Simulation summary

DFT-PBEsol predicts that Mg2TiNiH4 (P4/mmm) has a formation energy from the elements of -0.26 eV atom⁻¹.
DFT-r2SCAN predicts that beta-platinic oxide has a formation energy from the elements of -0.62 eV atom⁻¹. In experiments on PtO2 (phase not stated), the formation enthalpy is -133.3 kJ/mol.
DFT-r2SCAN predicts that ordered BaSnTe0.5S1.5 (P1) has a formation energy from the elements of -1.43 eV atom⁻¹.
r2SCAN+rVV10 gives Ni2LaGeP (I4mm) a formation energy from the elements of -0.91 eV atom⁻¹.
optB86b-vdW gives ordered TaTe0.5Se0.5 (P-6m2) a formation energy from the elements of -0.03 eV atom⁻¹.
DFT-r2SCAN gives K2MoO6Te (R3m) a formation energy from the elements of -1.85 eV atom⁻¹.
r2SCAN+rVV10 predicts that In2La2Br (P6_3/mmc) has a formation energy from the elements of -1.01 eV atom⁻¹.
DFT-r2SCAN predicts that Na2TlLuO4 (P2/c) has a formation energy from the elements of -2.11 eV atom⁻¹.
DFT-r2SCAN gives MgLiH3 (R3) a formation energy from the elements of -0.31 eV atom⁻¹.
r2SCAN+D4 predicts that 3R-molybdenum(IV) telluride has a formation energy from the elements of -0.31 eV atom⁻¹. In experiments on MoTe2 (P21/m), the formation enthalpy is -84 kJ/mol (powder, 298.15 K, quoted from O'Hare and Hope).
r2SCAN+rVV10 predicts that Sr3Ru(CN)4 (P1) has a formation energy from the elements of -0.62 eV atom⁻¹.
r2SCAN+rVV10 gives Cs6OS2 (Fm-3m) a formation energy from the elements of -1.23 eV atom⁻¹.
DFT-r2SCAN predicts that BeCuLi2P2 (P-4m2) has a formation energy from the elements of -0.55 eV atom⁻¹.
DFT-r2SCAN predicts that Pt2CuAl4 (R-3m) has a formation energy from the elements of -0.84 eV atom⁻¹.
r2SCAN+rVV10 predicts that Sn(NH2)2 (Cmc21) has a formation energy from the elements of -0.20 eV atom⁻¹.
r2SCAN+rVV10 predicts that ZrSeS (P-3m1) has a formation energy from the elements of -1.68 eV atom⁻¹.